DFT results

Crystal	Symmetry	Functional	Remark	Result	measured
monoclinic Be2BO6N	P2_1	r2SCAN	-	shear modulus 33 GPa; Young's modulus 85 GPa	-
trigonal Ni14O13F2	P-3m1	r2SCAN+U+rVV10	-	net magnetic moment 0.00 μB per atom	-
monoclinic VCaSi2O6	C2/c	r2SCAN+U	-	largest atomic moment 2.23 μB; magnetisation 0.00 T; lead of parallel spins over the best other order -71 meV per magnetic atom	-
Bi2RuO5	P21/c	r2SCAN	-	volume 14.7 Å³ per atom	-
triclinic Mo2O5	P-1	r2SCAN+U	-	formation energy -1.93 eV per atom	-
hexagonal RhMn3H	P6_3/mmc	r2SCAN	-	volume 11.6 Å³ per atom	-
orthorhombic B5O3N3	Pmmn	HSE06	-	theoretical least direct gap 6.25 eV	-
tetragonal FeLiO2	P4_12_12	r2SCAN+U	-	formation energy -1.92 eV per atom	FeLiO2 (alloy, Fm-3m): formation enthalpy -750.7 kJ/mol (solution calorimetry)
orthorhombic SnGe2	Imm2	r2SCAN	-	formation energy 0.04 eV per atom	-
rhombohedral Ti2C3N6	R-3c	r2SCAN	the magnetic order is undecided	net magnetic moment 0.18 μB per atom	-
tetragonal GaNbIr2	I4/mmm	r2SCAN	-	bulk modulus 266 GPa	-
Sn5Te4	C2	r2SCAN+rVV10	-	density 6.38 g/cm³; energy above competing phases 13 meV/atom; cohesive energy 3.28 eV/atom; states at Fermi level 0.04 per eV per atom	-
monoclinic RuCuLaSrO6	Pc	r2SCAN+U	-	largest atomic moment 1.54 μB; magnetisation 0.00 T; lead of parallel spins over the best other order -18 meV per magnetic atom	-
monoclinic NbInBiTe5	P2_1/m	r2SCAN+rVV10	the magnetic order is undecided	net magnetic moment 0.00 μB per atom	-
monoclinic IrYLaO5	C2/m	r2SCAN	-	largest atomic moment 0.44 μB; magnetisation 0.10 T; lead of parallel spins over the best other order 2 meV per magnetic atom	-
tetragonal FeWMg2	P4/nmm	r2SCAN	-	volume 18.1 Å³ per atom	-